DFT results

Task: estimate the Eliashberg theory (on r2SCAN's linear response, with PBEsol's spin-orbit correction) result for CaAcPt4 intermetallic (F-43m, cubic).
Answer: γ (r2SCAN, with SOC correction if any) 16.38 mJ/(mol K²), Tc (anisotropic Eliashberg, r2SCAN, any SOC correction included) 0.9 K, total EPC strength 0.50, isotropic Migdal–Eliashberg critical temperature 0.8 K, London magnetic penetration depth of the defect-free crystal (r2SCAN plus any SOC correction) 59 nm and ξ_clean (r²SCAN, incl. spin-orbit coupling correction, if any) 472 nm

Q: What does r2SCAN+rVV10 give for YAlSe3 (yttrium aluminum selenide) (R3m, rhombohedral)?
A: The density is 4.44 g/cm³, the formation energy with respect to competing phases is 62 meV atom⁻¹ and the atomization energy per atom is 4.77 eV per atom.

Experiment gives NbN (hexagonal epsilon-NbN, P63/mmc) a bulk modulus of 373.3 GPa (ceramic, 300 K, ultrasonic interferometry).
Q: What does r²SCAN give for delta′-NbN (P6_3/mmc, hexagonal)?
A: The compression modulus is 334 GPa.

Q: What does r²SCAN give for the (110) surface plane of MoZn3 intermetallic (Pm-3m, cubic)?
A: The WF is 4.33 eV.

Q: What does r²SCAN give for KHf3Te6 (potassium hafnium telluride) (C2/m, monoclinic)?
A: The calculated VBM–CBM gap is 0.00 eV.

Task: estimate the r²SCAN result for Pr6Ga11NbO28 (C2).
Answer: density 6.02 g/cm³ and formation energy with respect to competing phases 22 meV atom⁻¹

Task: estimate the r²SCAN result for the (310) surface of Nb3Re2C (P4132).
Answer: WF 4.17 eV

Task: estimate the r²SCAN result for Nb3Si2 (niobium silicide) (P4/mbm, tetragonal).
Answer: mean atomic volume 15.9 Å^3/atom

Task: estimate the HSE06, on the structure from r2SCAN result for ordered Mg0.25Zn0.75O (Cm, monoclinic).
Answer: high-frequency dielectric constant (HSE06) 3.47

Task: estimate the Boltzmann equation in r2SCAN, with Cr's mass set to 96 result for Mg3CrN4 (magnesium chromium nitride) (Pmn2_1, orthorhombic) (temperature: 300, mass of: Cr, mass: 96.0).
Answer: Tr(κph)/3 at T = 300 K from the phonon Boltzmann equation at the r2SCAN level, with one atomic species assigned a different mass 28.36 W m-1 K-1, largest eigenvalue of κ_lat (r2SCAN, phonon BTE, T = 300 K, one element's mass altered) 30.89 W m-1 K-1, lowest directional κL at 300 K (r2SCAN, phonon BTE, mass of one element altered) 23.78 W m-1 K-1, κL,max/κL,min at 300 K (r²SCAN, BTE, mass of one element modified) 1.30, isotopically pure average lattice thermal conductivity at 300 K (r2SCAN, BTE, one element's mass changed) 29.07 W m-1 K-1 and mean relative phonon linewidth at 300 K (BTE, r2SCAN, one element's mass changed) 0.88 %

Q: What does r²SCAN give for Hf3NiN (hafnium nickel nitride) (Cmcm, orthorhombic)?
A: The compression modulus is 184 GPa.

Task: estimate the r²SCAN result for DyZrSn intermetallic (I4/mmm, tetragonal).
Answer: formation energy from the elements -0.67 eV per atom